Calculated properties

When NbTi₃O₈ (No. 12) ((001) biaxial strain, ε = +0.75%) is calculated with DFT-PBE (remark: doubtful), the mean density of states in a window of roughly ±0.4 eV centred on E_F is 0.360 states/eV per atom and the spin polarisation in the vicinity of the Fermi level is 27.08 %.
When Mg₄FeAlO₇ (No. 194) is calculated with PBE+U, the lattice constant a is 3.237 angstrom and the lattice constant c is 32.41 angstrom.
When cubic SrZrO3 (Pm-3m) is calculated with DFT-PBEsol, the calculated band gap E_g is 3.3 eV.
When ZrGeSi2O8 (C2/m) (+2.4% biaxial strain in the (001) plane) is calculated with GLLB-SC, the harmonic mean of the directional hole effective masses is 1.901 m_0.
We ran PBE+D3(BJ) on bismuth monoiodide (BiI) (No. 216) and found that its mean density of states in a window of roughly ±0.2 eV centred on E_F is 1.221 states/eV per atom, its mean carrier speed at the Fermi energy is 3.570 10⁵ m/s and its structural energy difference relative to the C2/m form is 931.1 meV per atom.
We ran BLYP on Al₄NP₃ (No. 160) and found that its effective mass of electrons is 0.21 m_0.
We ran DFT (LDA) on Sb₄PO₄I (No. 12) and found that its calculated band gap E_g is 0.0 eV.
We ran Stillinger-Weber (force field) on CdHgSSe (No. 160) (uniaxial [0001] strain of -1.5%, laterally clamped) (remark: without LO-TO splitting) and found that its ω_max(Γ) is 349 cm^-1.
When Fe9Pt2Ge (Cmmm) (-1% uniaxial strain along [100]) is calculated with PET-OMat-S (machine-learned potential), the E_strained − E_unstrained is 0.328 meV per atom and the applied uniaxial stress (σ > 0 for tension) is -0.875 GPa.
When MgCu3O4 (P-43m) (at 16 GPa) is calculated with vdW-DF-cx, the magnetic moment per atom is 0.0 μ_B/atom.
When a freestanding sheet of GeSb₂STe₃ (uniaxial ε = +0.8% along the shortest lattice translation) is calculated with DFT (r2SCAN) (remark: doubtful), the ionization potential is 4.5 eV.
When YAgTe₂ (No. 113) (uniaxial strain ε = +2% along [110]) is calculated with DFT-PBE, the calculated minimum vertical band gap is 0.856 eV.
When SnSSe (No. 164) is calculated with r²SCAN+D3(BJ), the static dielectric constant κ is 15.
When Fe₂PBr (No. 156) is calculated with rev-vdW-DF2 (remark: not the ground state), the volume per atom is 19 Å3/atom.
We ran DFT (LDA) on Ba₃ZrHf₂O₉ (No. 123) (uniaxial [001] strain of +3%, laterally clamped) and found that its effective mass of electrons is 0.49 m_0.
When Si2Bi2O (I4/mmm) is calculated with PET-MAD-S 1.6 (machine-learned potential), the volume per atom is 31 Å3/atom.
We ran DFT-PBEsol on TlIn₃SbBi₃ (No. 38) ((001) biaxial strain, ε = +3%) and found that its mean density of states in a window of roughly ±0.2 eV centred on E_F is 0.437 states/eV per atom.
When RbLuAsI (No. 160) is calculated with DFT-PBEsol, the θ_D from the mean sound velocity is 173.0 K.
When FeRu (No. 123) is calculated with PW91+SOC (remark: doubtful), the mean density of states in a window of roughly ±0.2 eV centred on E_F is 1.338 states/eV per atom and the mean carrier speed at the Fermi energy is 4.432 10⁵ m/s.
We ran DFT-PBE on B₂AsSb (No. 156) ((0001) biaxial strain, ε = -0.8%) and found that its lowest optical-branch frequency at the BZ center (negative for an imaginary mode) is 108.3 cm^-1.
When a freestanding sheet of titanium ditelluride (TiTe₂) is calculated with DFT (LDA), the E_vac − E_F is 5.1 eV.
When magnesium silicon nitride (MgSiN₂) (No. 156) (at 12 GPa) is calculated with DFT-PBEsol, the lattice constant a is 3.019 angstrom, the lattice constant c is 5.158 angstrom, the calculated density is 3.279 g/cm^3 and the average nearest-neighbor distance ⟨d_NN⟩ is 1.757 angstrom. Measurements on MgSiN2 (Pna21) at ambient pressure find a density of 3.12 g/cm³ (X-ray density, X-ray powder diffraction).
When Pb₄S₂TeSe (No. 6) is calculated with hybrid DFT (HSE06), the calculated band gap E_g is 1.0 eV.
When Sc2GaAl3N6 (Cm) is calculated with DFT-PBEsol, the lattice constant a is 5.556 angstrom, the cell parameter along the b axis is 9.627 angstrom, the lattice constant c is 5.631 angstrom, the calculated density is 3.793 g/cm^3, the average nearest-neighbor distance ⟨d_NN⟩ is 1.931 angstrom and the ∠(a, c) of the conventional cell is 109.3 degrees.
We ran DFT-PBEsol on MnP-type FeAs (Pnma) (-1.6% biaxial strain in the (001) plane) and found that its volume per atom is 13 Å3/atom. When unstrained FeAs (Pnma) is measured, the volume is 13.81 Å³/atom (diffraction).
When Cs₂PbZnBr₆ (No. 25) is calculated with PET-OMat-S (machine-learned potential), the enthalpy of formation is -1.4 eV atom⁻¹.
When ordered W₀.₅Mo₀.₅S₂ (No. 12) (at 3 GPa) is calculated with GFN1-xTB (tight binding) (remark: doubtful), the effective mass of electrons is 0.94 m_0.
We ran DFT-PBEsol on sodium disilicate (Na₂Si₂O₅) (No. 123) ((100) biaxial strain, ε = +1%) and found that its E_strained − E_unstrained is -1.696 meV per atom and its avg. in-plane stress (+ = tension) is -2.758 GPa.
We ran optB88-vdW on GeSiCSn (No. 156) ((0001) biaxial strain, ε = -3%) and found that its volume per atom is 18 Å3/atom.
We ran DFT-PBEsol on YScGaN3 (P3m1) and found that its lowest optical-branch frequency at the BZ center (negative for an imaginary mode) is 93.54 cm^-1, its orientationally averaged electronic relative permittivity ε_r,∞ is 9.818 and its direction-averaged n(0) is 3.133.
We ran Stillinger-Weber (force field) on HgCd2S2Se (P3m1) (+4.5% shear strain between [0001] and [11-20]) and found that its E_strained − E_unstrained is 4.744 meV per atom and its tangential stress is 1.305 GPa.
We ran DFT-PBEsol on Hf3CN2 (P21/m) (+1% biaxial strain in the (001) plane) and found that its volume per atom is 12 Å3/atom.